Computed values

Compound & Symmetry & Case & Method & Result & expt. \\
\hline
SnZrS₄ & - & 2D sheet & DFT-PBEsol & unit-cell parameter a 3.629 Å; b-axis length 6.379 Å; ⟨d_NN⟩ 2.547 Å; geometric thickness (center to center of the outermost atoms) 2.931 Å; average nearest-neighbor distance around S (CN = 3) 2.569 Å & - \\
PtNiSi & I-4m2 & - & DFT-PBE & unit-cell parameter a 3.939 Å; unit-cell edge length c 5.493 Å; theoretical density 10.98 g/cm3; ⟨d_NN⟩ 2.401 Å; shortest interatomic contact 2.401 Å & - \\
NiNbSi & F4̄3m & Fe on the Ni site, site fraction 1/8 & DFT-PBEsol & unit-cell parameter a 5.610 Å; mean distance between the dopant and its 8 nearest neighbours 2.403 Å; volumetric strain based on volume per atom -0.266 % & - \\
SiH & P3̄m1 & - & r2SCAN+D3(BJ) & unit-cell parameter a 3.861 Å; theoretical density 1.515 g/cm3; ⟨d_NN⟩ 1.488 Å; average spacing between adjacent layers 4.942 Å & a = 3.83, c = 5.4 Å (diffraction) \\
Pd₂SrPAs & P4mm & K on the Sr site, 25% K-doped & DFT-PBE & unit-cell parameter a 4.292 Å; unit-cell edge length c 5.312 Å; mean distance between the dopant and its 16 nearest neighbours 3.368 Å; volumetric strain based on volume per atom -0.020 % & - \\
ordered CdS₀.₈₇₅Se₀.₁₂₅ & Cmmm & As on the S site (site 2 of 3), site fraction 1/14 & DFT-r2SCAN & unit-cell parameter a 7.776 Å; b-axis length 22.07 Å; unit-cell edge length c 3.885 Å; mean distance between the dopant and its 6 nearest neighbours 2.767 Å; volumetric strain based on volume per atom 0.720 % & - \\
HfSrSb₂Te₂ & Pmm2 & P on the Te site (13-fold site), (100) biaxial strain ε_∥ = -0.75% (ordered-cell indexing), 1 of 8 sublattice sites & DFT-PBEsol & unit-cell parameter a 4.193 Å; b-axis length 4.275 Å; unit-cell edge length c 9.208 Å; mean distance between the dopant and its 13 nearest neighbours 3.362 Å; volumetric strain based on volume per atom 0.769 % & - \\
TiZrHfN₃ & C2 & - & DFT-r2SCAN & unit-cell parameter a 5.466 Å; b-axis length 9.476 Å; unit-cell edge length c 3.159 Å & - \\
WSeTe & P3m1 & Bi on the Te site (site 4 of 4), 8.33% Bi-doped & PBE+D3(BJ) & unit-cell parameter a 3.380 Å; unit-cell edge length c 26.48 Å; mean distance between the dopant and its 3 nearest neighbours 2.871 Å; volumetric strain based on volume per atom -0.101 % & - \\
6H-SiC & P63mc & N substituting for C (site 2 of 3), 16.7% N & DFT-PBE & unit-cell parameter a 3.094 Å; unit-cell edge length c 15.00 Å; mean distance between the dopant and its 4 nearest neighbours 1.881 Å; volumetric strain based on volume per atom -1.258 % & - \\
NiH & Fm3̄m & - & DFT-PBE & unit-cell parameter a 3.723 Å; theoretical density 7.687 g/cm3; ⟨d_NN⟩ 1.861 Å; shortest interatomic contact 1.861 Å & a = 3.725 Å (β, fcc) \\
ordered WSe₀.₂₅Te₁.₇₅ & Cm & As on the Te site (site 6 of 7), site fraction 1/14 & r2SCAN+rVV10 & unit-cell parameter a 28.57 Å; b-axis length 3.498 Å; unit-cell edge length c 6.061 Å; mean distance between the dopant and its 3 nearest neighbours 2.540 Å; volumetric strain based on volume per atom -1.668 % & - \\